Simulation summary

[DFT (PBE)] ordered Sn0.75Ge0.25O2 (space group I-42m): E_f = -1.5 eV per atom
[r2SCAN meta-GGA] Al2SiGeO7 (space group Cm): E_f = -2.8 eV per atom
[PBE+D3(BJ)] 2H-SnS2 (space group P-3m1): E_f = -0.5 eV per atom; vs experimental value: formation enthalpy -40 kcal/mol (298 K)
[MACE-MPA-0 (machine-learned potential)] ZrNbSi2O8 (space group I-4m2): E_f = -3.0 eV per atom
[r2SCAN meta-GGA] Nb3TaC2N2 (space group Pm): E_f = -0.9 eV per atom
[DFT-LDA] Ga2SnO4 (space group Ama2) (remark: doubtful: it includes the strain energy of another functional's geometry): E_f = -1.8 eV per atom
[DFT (PBE)] AlCo2Sb (space group Pmn21): E_f = -0.2 eV per atom
[SevenNet-0+D3(BJ) (machine-learned potential)] PbSrZr2O6 (space group Amm2): E_f = -2.9 eV per atom
[MACE-MPA-0 (machine-learned potential)] Sc2In3AlN6 (space group Cm): E_f = -0.6 eV per atom
[r2SCAN meta-GGA] ordered Si0.5Ge2.5P4 (space group Pm): E_f = 0.2 eV per atom
[DFT (PBE)] FeCu2PtNi4 (space group P4mm): E_f = 0.0 eV per atom
[WC] ZnCd2MgS4 (space group P3m1), P3m1 order with 10% unlike pairs (remark: doubtful: it includes the strain energy of another functional's geometry): E_f = -0.9 eV per atom
[DFT (PBEsol)] YLaMgO4 (space group I4mm): E_f = -3.2 eV per atom
[DFT (PBE)] Na2H2AsI (space group Pm): E_f = -0.4 eV per atom
[DFT-LDA] GaPd2 (space group P-62m): E_f = -0.6 eV per atom; vs experimental value: GaPd2 (Pnma): formation enthalpy -193 kJ/mol, or -0.667 eV per atom (give or take 0.021, by high-temperature direct synthesis calorimetry)
[r2SCAN meta-GGA] EuH2 (space group Pnma) (remark: doubtful: it includes the strain energy of another functional's geometry): E_f = -0.7 eV per atom
[r2SCAN meta-GGA] Sr2ZrSnO6 (space group I4/m) (remark: doubtful: it includes the strain energy of another functional's geometry): E_f = -3.0 eV per atom
[DFT (PBEsol)] Pd10HfCa (space group P6/mmm): E_f = -0.3 eV per atom
[PET-MAD-S 1.6 (machine-learned potential)] AgLuS2 (space group R-3m): E_f = -1.5 eV per atom
[TPSS] Co3Pd (space group Imm2), spins ferromagnetic (remark: doubtful: it includes the strain energy of another functional's geometry): E_f = 0.1 eV per atom
[DFT (PBEsol)] AgAu2Sb (space group P-6m2): E_f = 0.1 eV per atom
[DFT (PBEsol)] ordered Sc0.5In0.5N (space group P3m1) (remark: doubtful: it includes the strain energy of another functional's geometry): E_f = -1.0 eV per atom
[PET-MAD-S 1.6 (machine-learned potential)] Ga2InP2As (space group Imm2): E_f = -0.4 eV per atom
[DFT (PBEsol)] Co5PtZrGe6 (space group Cmm2): E_f = -0.4 eV per atom
[r2SCAN meta-GGA] RuFe (space group R-3m) (remark: not the ground state; doubtful: it includes the strain energy of another functional's geometry): E_f = 0.2 eV per atom
[DFT (PBEsol)] AlB2N2P (space group P3m1): E_f = -0.7 eV per atom
[PET-OMat-S (machine-learned potential)] TiW (space group R-3m): E_f = 0.3 eV per atom
[DFT (PBE)] Zr3Se4Te2 (space group P-3m1) (remark: doubtful: it includes the strain energy of another functional's geometry): E_f = -1.2 eV per atom
[DFT (PBE)] Al2Mg2O5 (space group P-1): E_f = -2.8 eV per atom
[r2SCAN meta-GGA] Ga2NP (space group P-3m1): E_f = 0.3 eV per atom
[MACE-MPA-0 (machine-learned potential)] TaTiO4 (space group I-4m2): E_f = -3.0 eV per atom
[rev-vdW-DF2] WSiC2 (space group P3m1), P3m1 order with 12% unlike pairs (remark: doubtful: it includes the strain energy of another functional's geometry): E_f = 0.1 eV per atom